{"formula": "Ba2PbHfO6", "sg": "Fm-3m", "case": "on the lattice of Ba2PbTiO6", "xc": "PBEsol", "remark": "doubtful", "me* [m_e]": 0.40}
{"formula": "rock salt BrNa", "sg": "Fm-3m, cubic", "case": "(111) biaxial strain, ε = -1.5%", "xc": "PBE+SOC", "V/N [Å^3/atom]": 27.0, "expt.": "unstrained BrNa (Fm-3m): volume = 26.64 Å³/atom (diffraction)"}